r2SCAN meta-GGA run on Nb1 Ni1 Si1 (10-10) [P-62m, No. 189], spin-unpolarized finished: surface formation energy = 2.51 J m⁻²
r2SCAN meta-GGA run on ScF3 [P6322] finished: calculated Eg^dir = 7.30 eV
r2SCAN meta-GGA run on Cr6 Pt1 [C2/m, No. 12] finished: E_f = -0.11 eV/atom
r2SCAN+rVV10 run on ReO2 (rhenium dioxide) [Pbcn, No. 60], (0 2 3) facet finished: surface formation energy = 2.36 J m⁻²
r2SCAN meta-GGA run on C2 Pt1 S2 Sr5 [Pmmm, No. 47] finished: crystal density = 4.29 g/cm3, energy relative to competing phases = 265 meV atom⁻¹, E_coh per atom = 4.56 eV/atom, D(EF) = 0.52 per eV per atom
vdW-DF-cx run on PdSeO3 (palladium selenite) [P2_1/m, No. 11] finished: magnetic moment per atom = 0.00 μB per atom
r2SCAN meta-GGA run on Ba2 Hf1 Ir1 O6 [Fm-3m, No. 225] finished: cell volume per atom = 13.7 Å^3/atom
r2SCAN+rVV10 run on Fe2(S2)(SO4)2·22H2O [P-1, No. 2] finished: max. atomic moment = 3.78 Bohr magnetons, magnetization = 0.00 T, energy change from FM to the most stable non-FM ordering = -80 meV per magnetic atom
r2SCAN meta-GGA run on Al3 Fe1 Ta2 [P6_3/mmc, No. 194] finished: max. atomic moment = 2.19 Bohr magnetons, magnetization = 0.00 T, magnitude of the spin polarisation P at the Fermi energy = 0.00 %, energy change from FM to the most stable non-FM ordering = -46 meV per magnetic atom
r2SCAN meta-GGA run on In1 Li5 O4 [Pmmn, No. 59] finished: magnetic moment per atom = 0.00 μB per atom
r2SCANh run on NaTlRhMo2O3(PO4)3 [P21/m] finished: calculated E_gap = 0.91 eV
HSE06 hybrid DFT run on Cs2TlMnCl6 [P4/mmm] finished: calculated E_gap = 0.00 eV
r2SCAN+rVV10 run on BiIn2Se5 [C2/m], no spin finished: cell volume per atom = 26.3 Å^3/atom
r2SCAN+rVV10 run on In3 Sc1 Se6 [R3m, No. 160], spin-unpolarized finished: E_f = -0.97 eV/atom
r2SCAN meta-GGA run on MoPO4·H2O [C2/c, No. 15] (remark: not an altermagnet) finished: current spin polarization P (maximized over direction) = 0.00 %, largest altermagnetic band splitting = 0.00 eV, avg. altermagnetic splitting ΔE_avg = 0.000 eV
r2SCAN+U run on Mg1 Mo2 O4 [P2/m, No. 10] finished: magnetic moment per atom = 0.00 μB per atom
HSE06 fit to orders, Monte Carlo run on Bi2NiMnO6 (bismuth nickel manganese oxide) [R3, No. 146] finished: Curie temperature TC from exchange parameters fitted to HSE06 energies of magnetic configurations = 136 K; vs experimental value: Bi2NiMnO6 (C2): Curie temperature = 140 K (by SQUID magnetometry, on a polycrystal)
GW (G₀W₀@HSE06) run on F27 Ge4 N1 O2 Sc4 [P1, No. 1], start: HSE06 finished: calculated E_gap = 5.25 eV
r2SCAN meta-GGA run on K2O (dipotassium oxide) [Pnma, No. 62] finished: cell volume per atom = 19.8 Å^3/atom; vs experimental value: K2O (Fm-3m): volume = 22.22 Å³/atom (diffraction)
r2SCAN meta-GGA run on B1 Hf1 O5 Rh1 [Cc, No. 9] finished: cell volume per atom = 9.9 Å^3/atom
r2SCAN meta-GGA run on Ba3SrMg2Ir2O12 [Pn-3m], (100) surface (remark: may be polar) finished: surface formation energy = 1.29 J m⁻²
r2SCAN+D4 run on TeSe2 [P3m1] finished: crystal density = 5.69 g/cm3
a learned potential, on a structure that the potential relaxed and DFT didn't run on Mg1 Mn3 P2 [P4/nmm, No. 129] finished: volume after relaxation with a machine-learning interatomic potential instead of DFT = 13.82 Å^3/atom, formation energy from a machine-learning potential on its own relaxed structure without DFT relaxation = -0.491 eV/atom, MLIP energy above competing phases (MLIP-relaxed structure, no DFT relaxation) = 95 meV atom⁻¹
r2SCAN meta-GGA run on LiScO2 (lithium scandate) [Pnma, No. 62], (0 0 1) facet finished: surface formation energy = 1.15 J m⁻²